At the GGA-PBEsol level, orthorhombic ZrTi2N3 [Cmmm] shows a calculated density of 6.167 g/cm^3, a mean nearest-neighbour (NN) spacing of 2.131 angstrom, a lattice parameter along the a axis of 4.354 angstrom, a length of lattice vector b of 13.03 angstrom and a cell parameter along the c axis of 4.346 angstrom. At the GGA-PBE level, orthorhombic Cu2AgF4 [Cmmm] shows a calculated density of 4.943 g/cm^3, a mean nearest-neighbour (NN) spacing of 2.041 angstrom, a lattice parameter along the a axis of 6.064 angstrom, a length of lattice vector b of 9.292 angstrom, a cell parameter along the c axis of 3.708 angstrom and an average distance from the Cu site to its 4 nearest neighbors of 2.015 angstrom. At the GGA-PBEsol level, orthorhombic NbW3O8 [C222] shows a calculated density of 9.807 g/cm^3, a mean nearest-neighbour (NN) spacing of 1.979 angstrom, a lattice parameter along the a axis of 5.614 angstrom, a length of lattice vector b of 8.297 angstrom, a cell parameter along the c axis of 5.615 angstrom and an average distance from the W site to its 6 nearest neighbors of 2.020 angstrom. At the GGA-PBEsol level, trigonal LaFe3O6 [P3m1] (remark: not the ground state) shows a calculated density of 5.426 g/cm^3, a mean nearest-neighbour (NN) spacing of 1.993 angstrom, a lattice parameter along the a axis of 3.422 angstrom and a mean first-shell distance ⟨R⟩ for the Fe site of 2.061 angstrom. Experiment gives TiH2 (Fm-3m) a density of 3.752 g/cm³ (fcc) and a = 4.454 Å (high-temperature form, above 37 C). According to GGA-PBE, delta-TiH2 [Fm-3m] has a calculated density of 3.831 g/cm^3, a mean nearest-neighbour (NN) spacing of 1.915 angstrom, a lattice parameter along the a axis of 4.422 angstrom and an average distance from the Ti site to its 8 nearest neighbors of 1.915 angstrom. At the r²SCAN level, Pb3Sn2O7 [Cmcm] shows a calculated density of 9.205 g/cm^3, a mean nearest-neighbour (NN) spacing of 2.169 angstrom, a lattice parameter along the a axis of 20.91 angstrom, a length of lattice vector b of 5.817 angstrom, a cell parameter along the c axis of 5.759 angstrom and a mean first-shell distance ⟨R⟩ for the Pb site of 2.726 angstrom. At the r²SCAN level, trigonal Ag3Bi2SbSe6 [P-3m1] shows a calculated density of 7.568 g/cm^3, a mean nearest-neighbour (NN) spacing of 2.883 angstrom, a lattice parameter along the a axis of 4.147 angstrom, a cell parameter along the c axis of 19.70 angstrom and an average distance from the Se site to its 6 nearest neighbors of 2.904 angstrom. At the GGA-PBEsol level, monoclinic CrZrCN [Cm] shows a calculated density of 6.782 g/cm^3, a mean nearest-neighbour (NN) spacing of 2.136 angstrom, a lattice parameter along the a axis of 5.372 angstrom, a length of lattice vector b of 3.156 angstrom, a cell parameter along the c axis of 5.218 angstrom and a lattice angle β of the conventional cell of 110.5 deg. In the lab, TiPtGe (F-43m) shows a = 5.935 Å (powder, diffraction). According to GGA-PBE, half-Heusler TiPtGe [F-43m] has a calculated density of 9.763 g/cm^3, a mean nearest-neighbour (NN) spacing of 2.593 angstrom, a lattice parameter along the a axis of 5.988 angstrom and an average distance from the Ti site to its 4 nearest neighbors of 2.593 angstrom. At the PBE+D3(BJ) level, trigonal TiPb2S6 [P-3m1] shows a calculated density of 5.509 g/cm^3, a mean nearest-neighbour (NN) spacing of 2.601 angstrom, a lattice parameter along the a axis of 3.681 angstrom, a cell parameter along the c axis of 16.81 angstrom and an average distance from the Pb site to its 6 nearest neighbors of 2.659 angstrom. At the GGA-PBE level, trigonal ordered InAs0.5Sb0.5 [P3m1] (remark: doubtful) shows a calculated density of 5.358 g/cm^3. When unstrained InN (cubic, F-43m) is measured, the density is 6.97 g/cm³ (X-ray). According to GGA-PBEsol, cubic InN [F-43m] (-1% (001) biaxial strain) has a calculated density of 6.977 g/cm^3, a mean nearest-neighbour (NN) spacing of 2.152 angstrom, a shortest In nearest-neighbour distance of 2.152 angstrom, a distance from In to its farthest first-shell neighbor of 2.152 angstrom and an εzz (z normal to the (001) plane) of 1.336 %.